formula & space group & system & theory & result & measured \\
\hline
Se8S & P1, no. 1 & - & DFT (r2SCAN) & calculated band gap 1.46 eV & - \\
rock-salt CaTe & Fm-3m & - & an optimally tuned hybrid with spin-orbit coupling & calculated band gap 2.68 eV & optical gap = 4.1 eV \\
rutile-type beryllium difluoride & - & - & DFT (r2SCAN) & net moment 0.00 μB per atom & - \\
(221) Sn4PS2Cl surface & C2, no. 5 & - & r2SCAN+rVV10 & surface energy 0.34 J/m² & - \\
Cu2ZnGe5P8 & I-4m2, no. 119 & - & r2SCAN+rVV10 & shear modulus 54 GPa; Young's modulus 136 GPa & - \\
Ag3Mg2AuGe2Te8 & P-4, no. 81 & - & hybrid DFT (HSE06) & calculated band gap 0.92 eV & - \\
La3MnN5 & I4/mcm, no. 140 & - & DFT (r2SCAN) & volume 14.7 Å³ per atom & - \\
Sn7Ir3O20 & Cmmm, no. 65 & - & hybrid DFT (HSE06) & calculated least direct gap 1.65 eV & - \\
neodymium tin oxide & Fd-3m, no. 227 & - & DFT (r2SCAN) & energy of formation -2.79 eV per atom & formation enthalpy = -3061 kJ/mol (drop solution calorimetry with the oxides' enthalpies) \\
MgAl2GeN4 & Pmn21, no. 31 & - & hybrid DFT (HSE06) & volume 11.0 Å³ per atom & - \\
(110) Cu3Au-type ZrIr3 surface & - & - & r2SCAN+rVV10 & work function 4.48 eV & - \\
CaCoTi2O6 & P42/nmc, no. 137 & - & r2SCAN+U & shear modulus 118 GPa; Young's modulus 298 GPa & - \\
AuGe & Pmma, no. 51 & spin-unpolarized & DFT (r2SCAN) & energy of formation 0.06 eV per atom & - \\
Mg2MoO4 & Fd-3m, no. 227 & - & hybrid DFT (HSE06) & calculated band gap 2.57 eV & - \\
CsCuO & Cmcm & temperature: 300 & Boltzmann equation in r2SCAN+U & mean lattice thermal conductivity at 300 K by the Boltzmann equation in r2SCAN+U 1.39 W/(m K); lattice thermal conductivity in its worst direction at 300 K by the Boltzmann equation in r2SCAN+U 0.79 W/(m K); ratio of the best direction's lattice thermal conductivity to the worst's at 300 K by the Boltzmann equation in r2SCAN+U 2.84; mean width of the phonons, as a share of their frequency, at 300 K by the Boltzmann equation in r2SCAN+U 5.63 %; share of the lattice thermal conductivity that is tunnelling between modes at 300 K by the Boltzmann equation in r2SCAN+U 8.06 % & - \\
NaAlSbAs3 & Pnma, no. 62 & - & r2SCAN+rVV10 & net moment 0.00 μB per atom & - \\
MgZn4S5 & Cmc21 & - & r2SCAN+rVV10 & energy of formation -1.10 eV per atom & - \\
Cu2SiO3 & Cmc21, no. 36 & - & strained cells' stresses (r2SCAN) & longitudinal modulus, as AMSET was given it 88 GPa & - \\
NaCaSnBrCl4 & P21/c, no. 14 & - & r2SCAN+rVV10 & energy of formation -1.96 eV per atom & - \\
Li2Mg4Pd4GeSb3 & Cmm2, no. 35 & - & r2SCAN+rVV10 & net moment 0.00 μB per atom & - \\
MgGe2F6 & Pmn21 & - & DD-r2SCANH with spin-orbit coupling & calculated band gap 8.39 eV & - \\
ZnCoCr4O8 & F-43m & - & r2SCAN+U & volume 10.3 Å³ per atom & - \\
gadolinium hafnate & Fd-3m, no. 227 & - & hybrid DFT (HSE06) & calculated least direct gap 5.04 eV & - \\
YPdSi2 & Cmcm, no. 63 & - & r2SCAN+rVV10 & spin polarisation of the current, negative for the minority spin 0.00 %; root-mean-square Fermi velocity 4.95 10⁵ m/s; lowest plasma frequency of any direction 3.86 eV; resistivity times mean free path 16.2 10⁻¹⁶ Ω m²; resistivity times mean free path, along the best axis 15.2 10⁻¹⁶ Ω m²; resistivity times mean free path, along the worst axis 16.9 10⁻¹⁶ Ω m² & - \\